First-principles data

The (100) surface of GeSiO4 (space group P21) (13.2 Å film) was studied in GGA-PBE, where its E_vac − E_VBM equals 6.74 eV. Within PBEsol+D3(BJ), Ga₂AlP₃ (space group No. 156) is found to have a calculated maximum bandgap in the neighbourhood of the Fermi energy of 1.514 eV and a calculated HOMO-LUMO gap of 1.514 eV. Within TPSS, Sn substituting for As in rock-salt LaAs (space group Fm-3m) (25% Sn) (remark: doubtful) is found to have a mean density of states in a window of roughly ±0.4 eV centred on EF of 0.432 states/eV per atom. Within GGA-PBE, Nb₂WCN₂(010) (space group No. 38) (5.9 Å film) is found to have a work function of 4.19 eV. In experiments on bulk SiO2 (P42/mnm), the optical gap is 8.75 eV (single crystal, 290 K, optical absorption threshold). A (100) slab of stishovite (SiO₂) (space group No. 136) (10.5 Å film) was studied in GGA-PBE, where its calculated energy band gap equals 4.72 eV. pyrite-type PdF₂(001) (10.5 Å film) was studied in PET-OMat-S (machine-learned potential) (remark: doubtful: the cells may differ in a second way, such as a distortion that only some of them made, so their differences needn't come from the stated change), where its surface energy σ equals -0.25 J/m^2. Experimentally, TaNO (P21/c) has a volume of 10.76 Å³/atom (diffraction). β-TaNO (space group P21/c) was studied in PET-OMat-S (machine-learned potential), where its volume per atom equals 10.9 Å³/atom. Within PET-OMat-S (machine-learned potential), the point defect V_Mg⁰ in wurtzite MgO (space group No. 186) (36-atom cell, Mg-rich) is found to have a defect formation energy of 8.42 eV. Within GGA-PBE, Ti₃Zr₂N₅ (space group No. 12) is found to have a volume per atom of 10.8 Å³/atom. Within GGA-PBE, TaNb₃Mo₂ (space group No. 164) is found to have a mean density of states in a window of roughly ±0.2 eV centred on EF of 0.811 states/eV per atom. Within GGA-PBE, ScInGaN₃ (space group No. 11) is found to have a hole conductivity effective mass (directional harmonic mean) of 0.634 m_0, an isotropic shear modulus μ (Hill approximation) of 95.27 GPa, a Young's modulus (Voigt–Reuss–Hill average) of 243.3 GPa, a νH of 0.277 and a longitudinal sound velocity vl (polycrystalline) of 6.869 km s⁻¹. The point defect Al_P⁰ in Al₄As₃P (space group No. 215) (64-atom cell) was studied in WC, where its total magnetization of the cell equals 2 μ_B and its maximum spin magnetic moment on a single atom equals 0.566 μ_B. Measurements on TiO2 (P42/mnm) find an ionisation energy of 7.36 eV (single crystal, (001) face, photoelectron spectroscopy). A (001) slab of TiO₂(B) (space group No. 12) (6.3 Å film) was studied in PW91, where its E_vac − E_VBM equals 6.75 eV. Within GGA-PBEsol, WTiO₄(100) (space group No. 44) (6.0 Å film) is found to have a CBM depth below vacuum of 3.96 eV. The (010) surface of IrMoO5 (space group Amm2) (5.9 Å film) was studied in GGA-PBE, where its surface energy σ equals 0.71 J/m^2. A freestanding sheet of WMoSSe₃ (space group No. 8) (1 layer) was studied in PBE+D3(BJ), where its hole conductivity effective mass (directional harmonic mean) equals 0.548 m_0. D019 Zr₃Al(0001) (10.0 Å film) was studied in r²SCAN, where its nearest-neighbor distance averaged over all atoms equals 2.981 Å, its slab thickness d between the centres of the outermost atoms equals 7.455 Å and its minimum distance between any two atoms equals 2.978 Å. Within GGA-PBE, SnGeSi (space group No. 164) (remark: doubtful) is found to have a mean density of states in a window of roughly ±0.4 eV centred on EF of 0.081 states/eV per atom. Within GGA-PBEsol, the point defect N_C⁰ in Nb₃CN₂ (space group No. 187) (24-atom cell, from the pure elements) is found to have a defect formation energy of -2.24 eV. Within MACE-MPA-0 (machine-learned potential), Ti₂RuAl₃ (space group No. 119) is found to have an E_form of -0.49 eV atom⁻¹. The (110) surface of Ti2MoAl (space group Fm-3m) (8.9 Å film) was studied in PW91, where its calculated energy band gap equals 0.00 eV. In experiments on undoped Ga5P4As (alloy, F-43m), the band gap is 2.2 eV (300 K). Within GGA-PBE, Sb substituting for As in Ga5P4As (space group I-4) (1 in 4) is found to have a calculated maximum bandgap in the neighbourhood of the Fermi energy of 1.194 eV and a calculated HOMO-LUMO gap of 1.194 eV. Ti2SeS (space group P-6m2) was studied in GGA-PBEsol, where its E_form equals -1.40 eV atom⁻¹. Within LAK, L12 Pd₃Pt is found to have a mixing enthalpy (reference states: Pd and Pt, both in space group Fm3̄m) of -28.21 meV per atom.